| crystal | symmetry | system | functional | remark | result | expt. |
|---|---|---|---|---|---|---|
| CsLaSe2 | R-3m | - | HSE06 hybrid DFT | - | calculated VBM–CBM gap 2.96 eV | - |
| tetragonal V2Ga | I4/mmm, No. 139 | - | HSE06 hybrid DFT | - | formation enthalpy -0.29 eV/atom | - |
| cubic RbKNaSb | F-43m, No. 216 | - | MACE-MPA-0 (machine-learned potential) | without LO-TO splitting | highest optical phonon frequency at Γ 125 1/cm | - |
| KLuO2 | P63/mmc | +4.5% shear strain between [1-100] and [11-20] | HSE06 hybrid DFT | - | calculated VBM–CBM gap 5.26 eV | - |
| rhombohedral ordered CaTe0.25Se0.75 | R-3m, No. 166 | - | PET-MAD-S 1.6+D3(BJ) (machine-learned potential) | - | formation enthalpy -2.25 eV/atom | - |
| Ca2MgAu | Cmmm | - | r2SCAN meta-GGA | - | average volume per atom 27.1 Å3/atom | - |
| orthorhombic Rb3K3Hg3Te2Se | Imm2, No. 44 | at 3 gigapascals | r2SCAN meta-GGA | without LO-TO splitting | highest optical phonon frequency at Γ 140 1/cm | - |
| tetragonal CsK2AsO4 | I-42m, No. 121 | - | r²SCAN+D4 | - | average volume per atom 19.9 Å3/atom | - |
| CdRu2Al3 | P4/mmm | - | PET-OMAD-S (machine-learned potential) | - | formation enthalpy -0.46 eV/atom | - |
| orthorhombic TiPtNi2 | Cmcm, No. 63 | - | DFT (PBEsol) | - | lowest zone-center optical phonon frequency (negative if imaginary) 100.7 1/cm | - |
| tetragonal RuPt2Zn | I-4m2, No. 119 | - | HSE06 hybrid DFT | - | average volume per atom 14.3 Å3/atom | - |
| monoclinic CaMg3Se4 | Cm, No. 8 | uniaxial [010] strain of -3.6% | r2SCAN meta-GGA | - | a-axis length 15.95 Å; cell length b 4.170 Å; c-axis lattice parameter 7.663 Å; D_calc 3.176 g/cm³; mean nearest-neighbour distance 2.590 Å; shortest center-to-vertex distance in the Mg coordination polyhedron 2.539 Å | - |
| orthorhombic PbPtO4 | Cmmm, No. 65 | cell parameters taken from SnPtO4 | optB86b-vdW | - | calculated VBM–CBM gap 0.00 eV | - |
| Ga4SnSb2Te | I-42m | at 4 GPa | r2SCAN meta-GGA | - | average volume per atom 27.4 Å3/atom | - |
| rhombohedral LuRhH6 | R-3m, No. 166 | - | PET-OMat-S (machine-learned potential) | without LO-TO splitting | highest optical phonon frequency at Γ 2027 1/cm | - |
| cubic Pt6Ag2B | Fm-3m, No. 225 | - | r2SCAN meta-GGA | - | D_calc 17.23 g/cm³; mean nearest-neighbour distance 2.273 Å; a-axis length 8.137 Å; average distance from the Pt site to its first coordination shell 2.100 Å | - |
| chalcopyrite magnesium silicon diphosphide | - | - | DFT-LDA | - | average volume per atom 20.3 Å3/atom | volume 20.65 Å³/atom (diffraction) |
| monoclinic ordered Hf0.75Zr0.25S2 | Pm, No. 6 | - | r²SCAN+D3(BJ) | - | calculated VBM–CBM gap 1.22 eV | - |
| scheelite lanthanum orthoniobate | - | uniaxial [001] strain of +3% | DFT (PBEsol) | - | average volume per atom 14.0 Å3/atom | unstrained LaNbO4 (C2/c): volume 13.85 Å³/atom (diffraction) |
| trigonal Li2CaO2 | P-3m1, No. 164 | - | DFT (PBEsol) | - | lowest zone-center optical phonon frequency (negative if imaginary) 250.8 1/cm; κl,avg (300 K) 9.295 W m-1 K-1; lattice contribution to the thermal conductivity normal to the c axis at room temperature 9.810 W m-1 K-1; κL along the c axis at room temperature 8.265 W m-1 K-1; average lattice thermal conductivity of the isotopically pure crystal at room temperature 9.419 W m-1 K-1 | - |
| Ni3Ga2Al | P4/mmm | - | DFT-LDA | - | formation enthalpy -0.54 eV/atom | - |
| rock salt mercuric sulfide | Fm-3m, No. 225 | - | LAK | - | average volume per atom 22.8 Å3/atom | HgS (F-43m): volume 25.05 Å³/atom (diffraction) |
| monoclinic Sr2WO5 | C2/c, No. 15 | ε_biax = +2.4% in the (001) plane | PET-OMAD-S (machine-learned potential) | - | average volume per atom 15.1 Å3/atom | - |
| orthorhombic TiNb2Mo3 | Cmm2, No. 35 | - | TPSS | - | DOS within ~0.2 eV of EF 1.015 states/eV per atom | - |